Computed values

Cs$_3$Fe$_2$Cl$_7$F$_2$ [C2]
functional: r2SCAN+U+rVV10
largest site-resolved magnetic moment: 3.74 Bohr magnetons
J$_s$: 0.00 T
ferromagnetic stabilization energy relative to the lowest competing magnetic order: -43.4 meV per magnetic atom

Pr4Mn3GeO12 [P-1]
functional: r2SCAN+U
remark: 4f moments left out
largest site-resolved magnetic moment: 4.04 Bohr magnetons
J$_s$: 0.62 T
ferromagnetic stabilization energy relative to the lowest competing magnetic order: 18.8 meV per magnetic atom

Na$_2$FeScO$_4$ [R-3m]
functional: r2SCAN+U
remark: the magnetic order is undecided
largest site-resolved magnetic moment: 4.04 Bohr magnetons
J$_s$: 0.65 T
ferromagnetic stabilization energy relative to the lowest competing magnetic order: 0.0 meV per magnetic atom

Co$_3$OF$_4$ [Imm2]
functional: r2SCAN+U
largest site-resolved magnetic moment: 2.62 Bohr magnetons
J$_s$: 0.00 T
ferromagnetic stabilization energy relative to the lowest competing magnetic order: -26.7 meV per magnetic atom

K2BN2 [I4/mmm]
functional: r2SCAN
largest site-resolved magnetic moment: 0.24 Bohr magnetons
J$_s$: 0.00 T
ferromagnetic stabilization energy relative to the lowest competing magnetic order: -19 meV per magnetic atom

TaMn$_3$Al$_2$ [I4/mmm]
functional: r2SCAN
largest site-resolved magnetic moment: 3.29 Bohr magnetons
J$_s$: 1.10 T
modulus of the electron spin polarization P(E$_F$): 1 %
ferromagnetic stabilization energy relative to the lowest competing magnetic order: 18 meV per magnetic atom

L12 CoNi$_3$
functional: r2SCAN
largest site-resolved magnetic moment: 1.95 Bohr magnetons
J$_s$: 1.12 T
modulus of the electron spin polarization P(E$_F$): 77 %
experiment: Co0.25Ni0.75 (alloy, fcc, Fm-3m): saturation moment per atom 0.876 μB (298 K); CoNi3 (Fm-3m): ordered moment 1.9 μB (for Co, neutron diffraction)

YNi$_4$Cu [P-6m2]
functional: PBEsol
remark: the magnetic order is undecided
largest site-resolved magnetic moment: 0.12 Bohr magnetons
J$_s$: 0.06 T
modulus of the electron spin polarization P(E$_F$): 25 %
ferromagnetic stabilization energy relative to the lowest competing magnetic order: 0.0 meV per magnetic atom

Ni$_3$Se$_2$S [Cmcm]
functional: r2SCAN
largest site-resolved magnetic moment: 1.16 Bohr magnetons
J$_s$: 0.00 T

In17Mo4S32 [Cmm2]
functional: r2SCAN
remark: the magnetic order is undecided
largest site-resolved magnetic moment: 0.18 Bohr magnetons
J$_s$: 0.01 T

RbFeMo2O8 [P-3m1]
functional: r2SCAN
largest site-resolved magnetic moment: 3.94 Bohr magnetons
J$_s$: 0.00 T
ferromagnetic stabilization energy relative to the lowest competing magnetic order: -4 meV per magnetic atom
experiment: RbFeMo2O8 (P-3): ordered moment 3.9 μB (for Fe)

La$_2$CrVO$_6$ [P2$_1$/c]
functional: r2SCAN
largest site-resolved magnetic moment: 2.30 Bohr magnetons
J$_s$: 0.10 T
ferromagnetic stabilization energy relative to the lowest competing magnetic order: -64 meV per magnetic atom

Mn$_3$Ni$_8$BeAl$_4$ [P4/mmm]
functional: r2SCAN
largest site-resolved magnetic moment: 3.69 Bohr magnetons
J$_s$: 0.92 T
modulus of the electron spin polarization P(E$_F$): 41 %
ferromagnetic stabilization energy relative to the lowest competing magnetic order: 20 meV per magnetic atom

MnCuZn [P-3m1]
functional: r2SCAN
largest site-resolved magnetic moment: 3.81 Bohr magnetons
J$_s$: 1.14 T
modulus of the electron spin polarization P(E$_F$): 25 %
ferromagnetic stabilization energy relative to the lowest competing magnetic order: 8.5 meV per magnetic atom

CrVO$_3$ [R3c]
functional: r2SCAN+U
remark: the magnetic order is undecided
largest site-resolved magnetic moment: 2.39 Bohr magnetons
J$_s$: 0.00 T
ferromagnetic stabilization energy relative to the lowest competing magnetic order: -28.6 meV per magnetic atom

MnPd$_2$O$_6$ [Pm]
functional: r2SCAN+U
remark: the magnetic order is undecided
largest site-resolved magnetic moment: 2.75 Bohr magnetons
J$_s$: 0.36 T
ferromagnetic stabilization energy relative to the lowest competing magnetic order: 0.0 meV per magnetic atom

Cr$_2$(CN$_2$)$_3$ [C2/m]
functional: r2SCAN
largest site-resolved magnetic moment: 2.47 Bohr magnetons
J$_s$: 0.00 T
ferromagnetic stabilization energy relative to the lowest competing magnetic order: -11 meV per magnetic atom

LiCoP3O9 [P21]
functional: r2SCAN+U
remark: the magnetic order is undecided
largest site-resolved magnetic moment: 2.65 Bohr magnetons
J$_s$: 0.22 T

Li$_4$CoFe$_3$O$_8$ [P1]
functional: r2SCAN+U
largest site-resolved magnetic moment: 3.71 Bohr magnetons
J$_s$: 0.07 T
ferromagnetic stabilization energy relative to the lowest competing magnetic order: -237 meV per magnetic atom

MgUHf$_2$N$_4$ [I4/mmm]
functional: r2SCAN
largest site-resolved magnetic moment: 1.30 Bohr magnetons
J$_s$: 0.00 T
modulus of the electron spin polarization P(E$_F$): 0.0 %
ferromagnetic stabilization energy relative to the lowest competing magnetic order: -56.1 meV per magnetic atom

perovskite ScCrO$_3$
functional: r2SCAN+rVV10
largest site-resolved magnetic moment: 2.31 Bohr magnetons
J$_s$: 0.00 T
ferromagnetic stabilization energy relative to the lowest competing magnetic order: -23 meV per magnetic atom
experiment: ordered moment 2.7 μB (for Cr, at 1.5 K, by neutron diffraction, on a powder)

Li2Mn(OH)6 [P31c]
functional: r2SCAN+rVV10
remark: the magnetic order is undecided
largest site-resolved magnetic moment: 2.55 Bohr magnetons
J$_s$: 0.33 T

YCrO3 [Pnma]
functional: PBE+U
largest site-resolved magnetic moment: 2.41 Bohr magnetons
J$_s$: 0.00 T
ferromagnetic stabilization energy relative to the lowest competing magnetic order: -13 meV per magnetic atom
experiment: ordered moment 2.45 μB (for Cr, at 12 K, by neutron diffraction, on a powder)

Ga2CrS4 [C2/m]
functional: r2SCAN+rVV10
largest site-resolved magnetic moment: 3.27 Bohr magnetons
J$_s$: 0.00 T

USeS [Immm]
functional: r2SCAN
largest site-resolved magnetic moment: 2.32 Bohr magnetons
J$_s$: 0.43 T
modulus of the electron spin polarization P(E$_F$): 89 %
ferromagnetic stabilization energy relative to the lowest competing magnetic order: 7.9 meV per magnetic atom
experiment: USeS (Pnma): saturation moment per atom 0.5 μB (magnetisation)

MgCr$_2$Se$_4$ [Fd-3m]
functional: r2SCAN
largest site-resolved magnetic moment: 2.95 Bohr magnetons
J$_s$: 0.45 T
ferromagnetic stabilization energy relative to the lowest competing magnetic order: 14 meV per magnetic atom

RbFe$_2$F$_6$ [Fd-3m]
functional: r2SCAN+rVV10
largest site-resolved magnetic moment: 3.75 Bohr magnetons
J$_s$: 0.00 T
modulus of the electron spin polarization P(E$_F$): 0.0 %

MnGe2F6 [P42/m]
functional: r2SCAN+U
largest site-resolved magnetic moment: 4.28 Bohr magnetons
J$_s$: 0.00 T
ferromagnetic stabilization energy relative to the lowest competing magnetic order: -1 meV per magnetic atom

FeOsCl$_8$ [P2/c]
functional: r2SCAN+U+rVV10
largest site-resolved magnetic moment: 4.04 Bohr magnetons
J$_s$: 0.00 T
ferromagnetic stabilization energy relative to the lowest competing magnetic order: -28 meV per magnetic atom

Mn$_3$Nb$_6$O$_{11}$ [P-3m1]
functional: r2SCAN
largest site-resolved magnetic moment: 4.13 Bohr magnetons
J$_s$: 0.00 T
ferromagnetic stabilization energy relative to the lowest competing magnetic order: -48 meV per magnetic atom

YFe$_2$Ge$_2$ [I4/mmm]
functional: PBE
largest site-resolved magnetic moment: 1.46 Bohr magnetons
J$_s$: 0.00 T
modulus of the electron spin polarization P(E$_F$): 0.0 %
ferromagnetic stabilization energy relative to the lowest competing magnetic order: -34 meV per magnetic atom

LiAu$_2$RhO$_4$ [P2/m]
functional: r2SCAN
remark: the magnetic order is undecided
largest site-resolved magnetic moment: 0.49 Bohr magnetons
modulus of the electron spin polarization P(E$_F$): 1 %